Computed values

With DFT (PBEsol), we obtain for Fe2AsO5 (space group Imma) a crystal density of 4.588 g/cm3, a mean nearest-neighbor separation of 1.835 angstrom, a length of lattice vector a of 5.533 angstrom, a b lattice parameter of 5.534 angstrom, a c of 12.61 angstrom and an average nearest-neighbor distance at the 4-coordinate As site of 1.705 angstrom.
Calculations on InGaAl2As2Sb2 (space group C2, #5) with DFT (PBE) yield a crystal density of 4.658 g/cm3, a mean nearest-neighbor separation of 2.579 angstrom, a length of lattice vector a of 8.620 angstrom, a b lattice parameter of 12.11 angstrom, a c of 8.629 angstrom and a conventional unit cell angle β of 90.04 degrees.
With DFT-LDA, we obtain for Ta2O5 (space group Pbam, #55) a crystal density of 6.298 g/cm3, a mean nearest-neighbor separation of 1.850 angstrom, a length of lattice vector a of 5.631 angstrom, a b lattice parameter of 11.74 angstrom, a c of 3.526 angstrom and a smallest separation between any tantalum atom and another atom of 1.808 angstrom. Measurements on Ta2O5 (phase not stated) find a density of 8.2 g/cm³ (given as specific gravity).
Calculations on SnGe4Te5 (space group I4/mmm, #139) with DFT (PBE) yield a crystal density of 6.112 g/cm3, a mean nearest-neighbor separation of 2.978 angstrom, a length of lattice vector a of 4.319 angstrom, a c of 30.50 angstrom and an average nearest-neighbor distance at the 6-coordinate Te site of 3.053 angstrom.
Calculations on PbCdS2 (space group P3m1, #156) with r2SCAN meta-GGA yield a crystal density of 5.318 g/cm3, a mean nearest-neighbor separation of 2.617 angstrom, a length of lattice vector a of 4.197 angstrom, a c of 7.854 angstrom and a d_avg (S site to first-shell neighbours) of 2.649 angstrom.
Calculations on face-centered cubic Ni with DFT (PBEsol) (remark: doubtful) yield a crystal density of 9.379 g/cm3. Experiment gives it a density of 8.9 g/cm³ (fcc, 298 K).
Calculations on GaAlP2 (space group P3m1, #156) with DFT (PBE) yield a crystal density of 3.157 g/cm3, a mean nearest-neighbor separation of 2.381 angstrom, a length of lattice vector a of 3.884 angstrom, a c of 6.388 angstrom and an average nearest-neighbor distance at the 4-coordinate P site of 2.384 angstrom.
With DFT (PBEsol), we obtain for CdZnSe2 (space group R3m, #160) a crystal density of 5.523 g/cm3, a mean nearest-neighbor separation of 2.491 angstrom, a length of lattice vector a of 4.135 angstrom, a c of 20.45 angstrom and an average nearest-neighbor distance at the 4-coordinate Cd site of 2.605 angstrom.
Calculations on LuSc2N3 (space group P-3m1) with DFT (PBEsol) yield a crystal density of 7.209 g/cm3, a mean nearest-neighbor separation of 2.267 angstrom, a length of lattice vector a of 3.219 angstrom, a c of 7.878 angstrom and an average nearest-neighbor distance at the 6-coordinate Lu site of 2.308 angstrom.
With DFT (PBEsol), we obtain for CuWN2 (space group P6_3/mmc, #194) a crystal density of 11.78 g/cm3, a mean nearest-neighbor separation of 2.115 angstrom, a length of lattice vector a of 2.903 angstrom, a c of 10.64 angstrom and an average nearest-neighbor distance at the 6-coordinate W site of 2.089 angstrom.
Calculations on tetragonal BaFe2As2 (space group I4/mmm, #139) with DFT (PBE) yield a crystal density of 6.564 g/cm3, a mean nearest-neighbor separation of 2.564 angstrom, a length of lattice vector a of 3.986 angstrom and an average nearest-neighbor distance at the 8-coordinate Fe site of 2.585 angstrom. As measured, it has a = 3.962, c = 13.017 Å (tetragonal ThCr2Si2-type, powder, 297 K, X-ray diffraction).
With r²SCAN+D3(BJ), we obtain for B1 GeC a crystal density of 6.943 g/cm3, a mean nearest-neighbor separation of 2.163 angstrom, a length of lattice vector a of 4.326 angstrom and a smallest separation between any germanium atom and another atom of 2.163 angstrom.
Calculations on Au2O in the cuprite structure with DFT (PBEsol) yield a crystal density of 13.28 g/cm3.
Calculations on ZnIn6SiN8 (space group P3m1, #156) with DFT (PBE) yield a crystal density of 6.412 g/cm3, a mean nearest-neighbor separation of 1.991 angstrom, a length of lattice vector a of 6.919 angstrom, a c of 5.588 angstrom and an average nearest-neighbor distance at the 4-coordinate Si site of 1.803 angstrom.
Calculations on GaSb-I (uniaxially strained by +2% along [001]) with DFT (PBEsol) yield a crystal density of 5.526 g/cm3, a mean nearest-neighbor separation of 2.654 angstrom, a min. Sb–1NN distance of 2.654 angstrom, a distance from Sb to its farthest first-shell neighbor of 2.654 angstrom and an average strain perpendicular to the loading direction of -0.580 %. Experiment gives unstrained GaSb (F-43m) a density of 5.6137 g/cm³ (single crystal, 298 K).
Calculations on spinel Co3S4 (+1% (001) biaxial strain) with DFT (PBE) yield a crystal density of 5.010 g/cm3, a mean nearest-neighbor separation of 2.171 angstrom, a min. S–1NN distance of 2.136 angstrom, a distance from S to its farthest first-shell neighbor of 2.267 angstrom and a strain along the (001) plane normal of -1.040 %. Experiment gives unstrained Co3S4 (linnaeite, spinel type, Fd-3m) a density of 4.8772 g/cm³ (298 K, X-ray diffraction).
With DFT (PBE), we obtain for In3Ga4AlN8 (space group Pm, #6) a crystal density of 6.037 g/cm3, a mean nearest-neighbor separation of 1.985 angstrom, a length of lattice vector a of 5.799 angstrom, a b lattice parameter of 3.323 angstrom, a c of 11.05 angstrom and a conventional unit cell angle β of 99.90 degrees.
With DFT-LDA, we obtain for PbFCl (space group F-43m) a crystal density of 6.644 g/cm3, a mean nearest-neighbor separation of 2.769 angstrom, a length of lattice vector a of 6.395 angstrom and an average nearest-neighbor distance at the 8-coordinate Pb site of 2.769 angstrom. Measurements on PbFCl (matlockite, P4/nmm) find a density of 7.12 g/cm³ (microbalance).
Calculations on AuAgSn2 (space group Pmma, #51) with DFT (PBEsol) yield a crystal density of 10.01 g/cm3, a mean nearest-neighbor separation of 2.817 angstrom, a length of lattice vector a of 5.555 angstrom, a b lattice parameter of 4.389 angstrom, a c of 7.378 angstrom and an average nearest-neighbor distance at the 8-coordinate Ag site of 2.838 angstrom.
Calculations on BaSrZr2O6 (space group P4/mmm, #123) with DFT (PBEsol) yield a crystal density of 5.841 g/cm3 and a length of lattice vector a of 4.152 angstrom.
Calculations on Ti2SSe2Te (space group P3m1, #156) with rVV10 yield a crystal density of 4.848 g/cm3, a mean nearest-neighbor separation of 2.591 angstrom, a length of lattice vector a of 3.551 angstrom, a c of 12.97 angstrom and a d_avg (Ti site to first-shell neighbours) of 2.550 angstrom.
With rev-vdW-DF2, we obtain for ScB5As6 (space group Amm2, #38) a crystal density of 4.717 g/cm3, a mean nearest-neighbor separation of 2.045 angstrom, a length of lattice vector a of 5.114 angstrom, a b lattice parameter of 3.421 angstrom, a c of 22.07 angstrom and an average nearest-neighbor distance at the 3-coordinate Sc site of 2.628 angstrom.
Calculations on La2PtAlGe2 (space group Imm2, #44) with DFT (PBE) yield a crystal density of 7.563 g/cm3, a mean nearest-neighbor separation of 2.752 angstrom, a length of lattice vector a of 4.255 angstrom, a b lattice parameter of 4.367 angstrom, a c of 15.25 angstrom and an average nearest-neighbor distance at the 3-coordinate Ge site of 2.516 angstrom.
With DFT (PBEsol), we obtain for Rb3TaNb2O9 (space group Cm, #8) a crystal density of 6.389 g/cm3, a mean nearest-neighbor separation of 2.087 angstrom, a length of lattice vector a of 5.736 angstrom, a b lattice parameter of 5.726 angstrom, a c of 12.14 angstrom and a conventional unit cell angle β of 90.12 degrees.